Calculated properties

Zr6CuAu2(10-11) (P-62m) / r2SCAN / surface energy per unit area 1.66 J m⁻²
Te4S2O13 (Pm) / r2SCAN+D4 / atomic volume 15.2 Å³/atom
Gd12Ga4O23 (Pm) / r2SCAN / bulk modulus B 135 GPa
Bi7As9O24 (P1), Ge_As defect / derived from HSE06, and from the study of a defect (r2SCAN+rVV10, against HSE06's band edges) / impurity acceptor level depth, measured from the closest band edge 1.64 eV
Cu3CdO4 (Pm-3n), ion: O, by: vacancy, directions: 3 / r2SCAN+U (on a learned potential's structures, which DFT didn't relax again where its forces were small, with any size correction from that potential's own relaxations) / 3D percolation barrier for vacancy-mediated O migration 0.46 eV
cubic disilver oxide / the study of doping limits (r2SCAN, against HSE06's band edges) / n-type doping limit below the CBM -0.53 eV / p-type doping limit above the VBM -0.35 eV
AgIn5Te4Se4 (P-42m) / r2SCAN+rVV10 / calculated density 5.65 g/cc / decomposition energy (negative if stable) 11 meV atom⁻¹ / cohesive energy of the solid 3.16 eV atom⁻¹
NaBiCd4O4(BO3)2(111) (Pnma) / r2SCAN (remark: may be polar) / surface energy per unit area 0.93 J m⁻²
MnFe7Co3Al (Pmm2) / r2SCAN / enthalpy of formation -0.17 eV atom⁻¹
silver tetrathioarsenate (Pmn21) / r2SCANh / calculated E_g 1.56 eV
Ni3Ta7O20 (P2/c) / r2SCAN / enthalpy of formation -2.64 eV atom⁻¹
Ba4Sr2C9 (C2/m) / r2SCAN+rVV10 / atomic volume 19.2 Å³/atom
diiron nickel tetraoxide(120) (Imma) / r2SCAN / surface energy per unit area 1.24 J m⁻²
BaTa24Re10Ge4 (P4/mmm) / r2SCAN+rVV10 / calculated density 15.79 g/cc / decomposition energy (negative if stable) 91 meV atom⁻¹ / cohesive energy of the solid 8.01 eV atom⁻¹ / D(E_F) 0.39 per eV per atom
PdPtCdPb (Cmcm) / r2SCAN / calculated density 13.32 g/cc / cohesive energy of the solid 3.70 eV atom⁻¹ / D(E_F) 0.378 per eV per atom
lead monosulfide (Cmcm) / HSE06+D3 / atomic volume 24.6 Å³/atom [measured: PbS (Fm-3m): volume = 25.86 Å³/atom (120 K, diffraction)]